Computed values

formula	space group	system	functional	result	measured
tetragonal MgO2Zn	P-4m2, no. 115	-	DFT-PBEsol	theoretical band gap 1.88 eV	MgO2Zn (alloy, P63mc): band gap 4.5 eV (film)
tetragonal GeO8SiTaY	I-4, no. 82	-	DFT (r2SCAN)	theoretical band gap 3.98 eV	-
LaRh3B2	P6/mmm	-	DFT (r2SCAN)	lattice constant a 5.488 Å; lattice constant c 3.139 Å	a = 5.483, c = 3.142 Å (hexagonal kagome-layered structure, earlier experiment)
NaBiAsBr	R3m	neutral As vacancy, 28-atom cell, from the pure elements	r2SCAN+D3(BJ)	formation energy 2.02 eV	-